Computed values

Task: estimate the PBEsol result for monoclinic Cs4H2ClBr in P2/m, No. 10 (at 6 GPa) (remark: doubtful: it relaxed to a cell whose proportions differ from the given one's by over 8%).
Answer: volume 27.4 A^3/atom

Task: estimate the LDA result for trigonal Si3Ge2Sn in P3m1, No. 156.
Answer: volume 22.8 A^3/atom

Task: estimate the HSE06 result for tetragonal HfO2 in P42/nmc, No. 137 (-1.2% equibiaxial strain in (100)).
Answer: volume 10.7 A^3/atom
As measured, unstrained HfO2 (P21/c) has a volume of 11.53 Å³/atom (diffraction).

Q: What does TM give for Ba3SrTa2O9 in P-3m1 (+1.2% biaxial strain in the (10-10) plane)?
A: The volume is 15.8 A^3/atom.
In the lab, unstrained Ba3SrTa2O9 (P63/mmc) shows a volume of 16.34 Å³/atom (diffraction).